First-principles data

With HSEsol, we obtain for a (11-20)-oriented surface of scandium thallium selenide ScTlSe2 in R-3m, rhombohedral (7.8 Å film) an E_vac − E_CBM of 3.3 eV.
Calculations on a neutral Te vacancy (site 2 of 2) in SnGe2SeTe2 in Cm (24-atom cell, from the pure elements) with PBEsol yield a defect formation energy of 2.0 eV.
Calculations on a neutral Pb vacancy (next to 5 S and 1 Se) in Pb5S4Se in C2/m (30-atom cell) with PBE yield a calculated widest DOS gap near the Fermi level EF of 0.753 eV and a calculated electronic gap between occupied and empty levels of 0.000 eV.
With PBE, we obtain for a (100)-oriented surface of HfSi4C5 in I-4, tetragonal (7.1 Å film) an ionization energy of 5.1 eV.
Calculations on Bi7Si in Pm-3m with r2SCAN yield an E_form of 0.3 eV per atom.
With PBEsol, we obtain for a neutral F interstitial in YNbO4 in P2/c (24-atom cell) a maximum change in position of a host atom of 0.255 angstrom.
Calculations on WMoP2I2 in Pmc2_1, orthorhombic with optB88-vdW yield a volume per atom of 24 Å^3/atom.
With PBEsol, we obtain for the gallium aluminum nitride Ga3Al2N5 in Cm, monoclinic an a of 10.44 angstrom, a b lattice parameter of 3.149 angstrom and a cell parameter along the c axis of 7.710 angstrom.
With optB88-vdW, we obtain for a 2D sheet of scandium niobium sulfide ScNbS4 in P2/m, monoclinic (1 layer) an E_form of -1.5 eV per atom.
Calculations on TiGe2SiO8 in Pmmn, orthorhombic with MACE-MPA-0 (machine-learned potential) yield a Hill-averaged shear modulus GH of 139.0 GPa, a Young's modulus (Voigt–Reuss–Hill average) of 344.2 GPa, a maximum zone-centre vibrational frequency of the computational cell of 833.7 1/cm, a Poisson's ratio (Hill) of 0.238, a vL (polycrystal) of 8.910 km/s and a transverse sound velocity vt of the polycrystalline aggregate of 5.225 km/s.
Calculations on a (001)-oriented surface of iron boride FeB in Pnma, orthorhombic (4.0 Å film) with MS2 (remark: doubtful: it includes the strain energy of another functional's geometry) yield a surface energy γ of 2.6 J m-2.
Calculations on a (010)-oriented surface of intermetallic PdAuSn8 in C222, orthorhombic (11.6 Å film) with PBEsol yield an average nearest-neighbor distance ⟨dNN⟩ of 2.770 angstrom, a film thickness measured between the outermost atomic centers of 8.597 angstrom and a shortest interatomic distance d_min of 2.729 angstrom.
Calculations on a (001)-oriented surface of tetragonal WSi2 (11.7 Å film) with LDA yield a N(E) within ~0.2 eV of EF of 0.494 states/eV per atom.
With rev-vdW-DF2, we obtain for a 2D sheet of 2H-WS2 (1 layer) an ionization energy of 5.9 eV. Experimentally, WS2 (R3m) has an ionisation energy of 5.74 eV (film, 1 layer).
With PBEsol, we obtain for Re substituting for Mo in MoGeSi in I4mm (1 in 9) a substitution energy of 0.7 eV.
With PBE, we obtain for the (110) surface of Ni2Cu3 in I4/mmm (7.0 Å film) (remark: doubtful) a N(E) within ~0.2 eV of EF of 1.021 states/eV per atom.
With r2SCAN+rVV10, we obtain for the neutral V(As) defect (6-fold site) in titanium gallium arsenide Ti2GaAs3 in P-6m2, hexagonal (24-atom cell, from the pure elements) (remark: doubtful: it includes the strain energy of another functional's geometry) a defect formation energy of 3.6 eV.
With PBE+D3(BJ), we obtain for the (11-20) surface of CdZn3O4 in P3m1 (8.2 Å film) an E_vac − E_CBM of 4.9 eV.
Calculations on a film with its surfaces parallel to the (11-20) planes of niobium nitride NbN (about 7 Å thick, with V for the outermost Nb) with PBEsol yield an average nearest-neighbor distance ⟨dNN⟩ of 2.076 angstrom, a thickness excluding van der Waals radii of 5.438 angstrom and a dNN between a substituted site and the rest of the film of 1.942 angstrom.
Calculations on the (11-20) surface of GaAl4PAs4 in R3m (8.0 Å film) with PBE yield an ionization energy of 5.3 eV.
Calculations on a 2D sheet of orthorhombic SnSe in Pnma, orthorhombic (2 layers) with HSE06@PBE yield an ionization energy of 4.7 eV. Experimentally, SnSe (orthorhombic (GeS-type, Pnma)) has an ionisation energy of 4.92 eV ((100) face, XPS secondary cut-off).
Calculations on WMo in P21/m with AM05 yield a N(E) within ~0.2 eV of EF of 0.530 states/eV per atom and a Fermi velocity averaged over the Fermi surface of 7.210 10⁵ m/s.
Calculations on the N(C) defect in Ti3C2Si MAX phase (25% N) with PBEsol yield a N(E) within ~0.4 eV of EF of 0.338 states/eV per atom.
With PBE, we obtain for a (001)-oriented surface of Ca3NAs in Pnma, orthorhombic (10.0 Å film) an ionization energy of 1.3 eV.